hexagonal Al3Ge2Mg3Pd [P-62m, No. 189] / MACE-MPA-0 (machine-learned potential) / shear modulus (Hill average): 34.07 GPa / Young's modulus (Hill average): 89.25 GPa / elastic constant C11: 125.7 GPa / elastic constant C12: 55.47 GPa / elastic constant C13: 58.37 GPa / elastic constant C33: 109.6 GPa
tetragonal Pb2SSe [P4/nmm, No. 129] / PBEsol / theoretical band gap: 0.2 eV [experiment: PbS0.5Se0.5 (alloy, Fm-3m): band gap = 0.33 eV (300 K)]
tetragonal Al2Cu4ScTi [I4_1/amd, No. 141], (110)-oriented surface, 10.7 Å thick film / r2SCAN / density of states within about 0.2 eV of the Fermi level: 0.496 states/eV per atom
monoclinic Ba2BiNbO6 [C2/m, No. 12], point defect Sn(Bi), 1 out of 4 / r2SCAN / lattice constant a: 10.43 Å / lattice constant b: 6.024 Å / lattice constant c: 6.086 Å / mean distance from the doped site to its 6 nearest neighbours: 2.261 Å / change in volume per atom: -1.223 %
tetragonal CaCsF2H [P4/mmm, No. 123] / WC / theoretical widest gap near the Fermi level: 4.243 eV / theoretical gap between filled and empty levels: 4.243 eV
cubic GaMn2Mo [Fm-3m, No. 225], (110)-oriented surface, 4.1 Å thick film / r²SCAN+SOC (remark: doubtful) / work function: 4.3 eV
rhombohedral Cl6NbRb [R-3m, No. 166], (11-20)-oriented surface, 14.4 Å thick film / PET-OMAD-S (machine-learned potential) / surface energy: 0.0 J/m2
tetragonal CuGa2Rh4Y [P4/mmm, No. 123], point defect Cd(Ga) (14-fold site), 1 out of 8 / r²SCAN+D3(BJ) / density of states within about 0.4 eV of the Fermi level: 0.527 states/eV per atom